Computed values

Al4In2As5Sb (space group P3m1, trigonal) was studied in DFT (r2SCAN), where its lattice constant a equals 8.322 Å and its lattice parameter c equals 20.59 Å.
A Ge_{As} center in SnRb2As2 (space group Ibam, orthorhombic) (substituted fraction x = 1/12) was studied in hybrid DFT (HSE06), where its lattice constant a equals 7.546 Å, its cell parameter along the b axis equals 14.15 Å, its lattice parameter c equals 6.994 Å, its average bond length at the dopant site (2 nearest neighbors) equals 2.700 Å and its volumetric strain based on volume per atom equals 0.654 %.
Cd3BeS4 (space group I-42m, tetragonal) was studied in DFT (r2SCAN), where its lattice constant a equals 5.633 Å and its lattice parameter c equals 11.12 Å.
A Nb_{W} center in WFr2F6 (space group Fm-3m, cubic) (substituted fraction x = 1/4) was studied in DFT (r2SCAN), where its lattice constant a equals 9.277 Å, its average bond length at the dopant site (6 nearest neighbors) equals 1.970 Å and its volumetric strain based on volume per atom equals 0.303 %.
Within DFT (r2SCAN), SnAg5Se6 (space group C2/m, monoclinic) is found to have a lattice constant a of 6.930 Å, a cell parameter along the b axis of 11.68 Å, a lattice parameter c of 6.891 Å, a calculated density of 7.205 g/cm^3, an average nearest-neighbor distance of 2.650 Å and a β (conventional cell) of 110.8 deg.
Cu2SiS3 (space group Cmc2_1, orthorhombic) was studied in hybrid DFT (HSE06), where its lattice constant a equals 11.01 Å, its cell parameter along the b axis equals 6.423 Å, its lattice parameter c equals 6.058 Å, its calculated density equals 3.896 g/cm^3, its average nearest-neighbor distance equals 2.175 Å and its smallest interatomic separation equals 2.089 Å. Experiment gives it a = 3.684, c = 6.004 Å (high-temperature form, 298 K, on the paper's own axes) and a density of 3.81 g/cm³ (high-temperature form).
An As_{Sb} center in tetradymite-type Sb2SeTe2 (12.5% As-doped) was studied in HSE06+D3, where its lattice constant a equals 4.150 Å, its lattice parameter c equals 30.11 Å, its average bond length at the dopant site (6 nearest neighbors) equals 2.906 Å and its volumetric strain based on volume per atom equals -1.496 %.
Ti substituting for V in VTe2 (space group P-3m1) (1 in 9) was studied in r2SCAN+rVV10, where its lattice constant a equals 3.730 Å, its lattice parameter c equals 6.506 Å, its average bond length at the dopant site (6 nearest neighbors) equals 2.744 Å and its volumetric strain based on volume per atom equals 0.548 %.
Vanadium replacing molybdenum in CoRuMoTi3 (space group P4mm, tetragonal) (substituted fraction x = 1/4) was studied in DFT (r2SCAN), where its lattice constant a equals 3.053 Å, its lattice parameter c equals 9.203 Å, its average bond length at the dopant site (8 nearest neighbors) equals 2.684 Å and its volumetric strain based on volume per atom equals -0.472 %.
Within DFT (r2SCAN), a Ge_{Al} center (next to 6 Al and 6 Ti) in HfGa2-type Al2Ti (substituted fraction x = 1/16) is found to have a lattice constant a of 3.940 Å, a lattice parameter c of 24.21 Å, an average bond length at the dopant site (12 nearest neighbors) of 2.833 Å and a volumetric strain based on volume per atom of -0.308 %.
Within hybrid DFT (HSE06), TiSc2SrO6 (space group Pmn2_1, orthorhombic) is found to have a lattice constant a of 7.851 Å, a cell parameter along the b axis of 5.638 Å and a lattice parameter c of 5.361 Å.
ordered Zr0.5Ti0.5Zn2 (space group F-43m, cubic) was studied in DFT (r2SCAN), where its lattice constant a equals 7.220 Å.
beta-ZrBaF6 was studied in hybrid DFT (HSE06), where its lattice constant a equals 7.664 Å, its cell parameter along the b axis equals 11.39 Å, its lattice parameter c equals 5.543 Å, its calculated density equals 4.702 g/cm^3, its average nearest-neighbor distance equals 2.157 Å and its average distance between Zr and its 8 nearest neighbours equals 2.134 Å. As measured, it has a = 7.681, b = 11.357, c = 5.511 Å (293 K, X-ray diffraction, on the paper's own axes).
Within DFT (r2SCAN), a Mo_{Ta} center in W3Ta2Ti (space group P4/mmm, tetragonal) (substituted fraction x = 1/8) is found to have a lattice constant a of 3.205 Å, a lattice parameter c of 9.586 Å, an average bond length at the dopant site (8 nearest neighbors) of 2.751 Å and a volumetric strain based on volume per atom of -0.637 %.
A Pt_{Ta} center in 2H-TaSe2 (space group P6_3/mmc, hexagonal) (substituted fraction x = 1/8) was studied in r2SCAN+D3(BJ), where its lattice constant a equals 3.428 Å, its lattice parameter c equals 12.96 Å, its average bond length at the dopant site (6 nearest neighbors) equals 2.620 Å and its volumetric strain based on volume per atom equals -1.153 %.
Within DFT (r2SCAN), Ti2C (space group I4_1/amd, tetragonal) is found to have a lattice constant a of 6.100 Å and a lattice parameter c of 8.608 Å.
Within DFT (r2SCAN), ZrKSe2F (space group P2_1/m, monoclinic) is found to have a lattice constant a of 7.655 Å, a cell parameter along the b axis of 3.886 Å and a lattice parameter c of 9.018 Å.
An Ag_{Cu} center in Al6Cu2Ru (space group P-3m1, trigonal) (substituted fraction x = 1/8) was studied in DFT (r2SCAN), where its lattice constant a equals 4.047 Å, its lattice parameter c equals 10.34 Å, its average bond length at the dopant site (8 nearest neighbors) equals 2.635 Å and its volumetric strain based on volume per atom equals 1.362 %.
Within hybrid DFT (HSE06), an Au_{Mg} center in ordered Mg0.5Cd0.5S (space group P-4m2, tetragonal) (substituted fraction x = 1/8) is found to have a lattice constant a of 4.132 Å, a lattice parameter c of 5.623 Å, an average bond length at the dopant site (4 nearest neighbors) of 2.480 Å and a volumetric strain based on volume per atom of -0.142 %.
Within DFT (r2SCAN), Hf substituting for La in La2Sn2O7 (space group Fd-3m) (1 in 8) is found to have a lattice constant a of 10.71 Å, an average bond length at the dopant site (8 nearest neighbors) of 2.459 Å and a volumetric strain based on volume per atom of -0.514 %.
Al2Ag3Sc (space group P6_3/mmc, hexagonal) was studied in DFT (r2SCAN) (remark: doubtful: the k-mesh, or the interpolation on it, may be too coarse), where its lattice constant a equals 4.508 Å and its lattice parameter c equals 11.97 Å.
SnSi5C6 (space group C222) was studied in DFT (r2SCAN), where its lattice constant a equals 4.471 Å, its cell parameter along the b axis equals 13.38 Å and its lattice parameter c equals 4.470 Å.
Within DFT (r2SCAN), a Hf_{Ta} center in double perovskite TaYSr2O6 (substituted fraction x = 1/4) is found to have a lattice constant a of 5.818 Å, a cell parameter along the b axis of 5.911 Å, a lattice parameter c of 10.10 Å, an average bond length at the dopant site (6 nearest neighbors) of 2.075 Å and a volumetric strain based on volume per atom of 1.001 %.
V3Mo (space group Fm-3m) was studied in DFT (r2SCAN), where its lattice constant a equals 6.039 Å.